Be1 Cd4 Mg1 S2 Se4 in Cm by HSE -> mean atomic volume 25 A^3/atom
chalcopyrite AgGaS2 in I-42d, +2.4% uniaxial strain along [110] by r²SCAN -> mean atomic volume 22 A^3/atom; vs lab value: unstrained AgGaS2 (I-42d): volume 21.30 Å³/atom (diffraction)
ordered Cd0.75Zn0.25Se in I-42m by GGA-PBEsol -> mean atomic volume 27 A^3/atom
Cl1 H1 K2 O1 in P21/m, uniaxially strained by +1% along [001] by MACE-MPA-0 (machine-learned potential) -> mean atomic volume 22 A^3/atom
AgZn2GaSe4 in I-42m, +1.2% uniaxial strain along [110] by r²SCAN -> mean atomic volume 24 A^3/atom
Al2 N1 P1 in P4/mmm by TM -> mean atomic volume 12 A^3/atom
P1 S2 in C2/m by MACE-MPA-0+D3(BJ) (machine-learned potential) -> mean atomic volume 21 A^3/atom
Ag2 Au1 O4 Ti1 Tl1 in P-42m by mBEEF -> mean atomic volume 21 A^3/atom
Ag1 Al1 F6 Na1 in C2 by DFT-LDA -> mean atomic volume 12 A^3/atom
Al2 Hf1 Mn3 in P4/mmm by HSE -> mean atomic volume 17 A^3/atom
ordered Cd0.4Hg0.4Zn0.2S0.2Te0.8 in Cm by r²SCAN -> mean atomic volume 32 A^3/atom
mercuric peroxide in Pa-3, under 10 GPa pressure by r²SCAN -> mean atomic volume 13 A^3/atom; vs lab value: HgO2 (Pbca) at ambient pressure: volume 14.62 Å³/atom (diffraction)
Au2 Ga1 Ni1 in P4/mmm by GGA-PBEsol -> mean atomic volume 15 A^3/atom
A15 trichromium silicide by optB88-vdW -> mean atomic volume 11 A^3/atom; vs lab value: volume 11.81 Å³/atom (diffraction)
wurtzite GaAs in P63mc by GGA-PBEsol -> mean atomic volume 23 A^3/atom; vs lab value: GaAs (F-43m): volume 22.59 Å³/atom (diffraction)
ordered In0.2Ga0.8P0.6Sb0.4 in R3m by SG4 -> mean atomic volume 24 A^3/atom